Computed values

TiMo2 (space group P4/nmm)
functional: PET-MAD-S 1.6 (machine-learned potential)
volume: 16 Å³ per atom

tetragonal IrRhCu2 (space group #99)
functional: PET-OMat-S (machine-learned potential)
volume: 13 Å³ per atom

CsNaH2I4 (space group I422)
functional: PET-MAD-S 1.6 (machine-learned potential)
volume: 37 Å³ per atom

monoclinic MgY4Se7 (space group #8)
functional: DFT-PBEsol
volume: 24 Å³ per atom

Sr4N2BrI (space group R-3m)
functional: DFT-PBEsol
volume: 25 Å³ per atom

Pb2CdSnTe4 (space group R3m), +2% uniaxial strain along [0001]
functional: DFT-r2SCAN
volume: 33 Å³ per atom

monoclinic KRbTl2O2 (space group #8), -0.8% biaxial strain in the (010) plane
functional: DFT-r2SCAN
volume: 24 Å³ per atom

SrHfN2 (space group P4/nmm)
functional: DFT-r2SCAN
volume: 17 Å³ per atom

tetragonal Al2TeSe4 (space group #87)
functional: DFT-PBEsol
volume: 25 Å³ per atom

hexagonal IrPd (space group #187)
functional: DFT (LDA)
volume: 14 Å³ per atom

orthorhombic Ta3NbPt4 (space group #42)
functional: PET-OMAD-S (machine-learned potential)
volume: 16 Å³ per atom

Cs2KCuF6 (space group Fm-3m)
functional: DFT-r2SCAN
volume: 18 Å³ per atom

monoclinic HfMoS4 (space group #6)
functional: rVV10
volume: 20 Å³ per atom

HfZrZn2 (space group P4mm)
functional: DFT-PBEsol
volume: 18 Å³ per atom

SrRhGa (space group P4/nmm), +0.75% biaxial strain in the (001) plane
functional: MACE-MPA-0 (machine-learned potential)
volume: 25 Å³ per atom

orthorhombic Ba5SSe4 (space group #71)
functional: OFR2
volume: 34 Å³ per atom

BeZn5S4Te2 (space group Cm)
functional: PET-MAD-S 1.6 (machine-learned potential)
volume: 21 Å³ per atom

orthorhombic Ca3SiO (space group #74)
functional: optPBE-vdW
volume: 21 Å³ per atom
expt.: Ca3SiO (Pnma): volume 20.98 Å³/atom (diffraction)

In3Ga4PAs6 (space group Cm)
functional: PET-OMat-S (machine-learned potential)
volume: 26 Å³ per atom

orthorhombic La3YSb4 (space group #65)
functional: DFT-HSE06
volume: 34 Å³ per atom

orthorhombic ZrRhAl2 (space group #63)
functional: DFT-PBEsol
volume: 17 Å³ per atom

tetragonal Ti4RuPd (space group #123)
functional: PET-OMat-S (machine-learned potential)
volume: 16 Å³ per atom

tetragonal YCoAl5 (space group #123)
functional: r2SCAN+rVV10
volume: 17 Å³ per atom

cubic Pd7Cd (space group #225)
functional: r2SCAN+D3(BJ)
volume: 15 Å³ per atom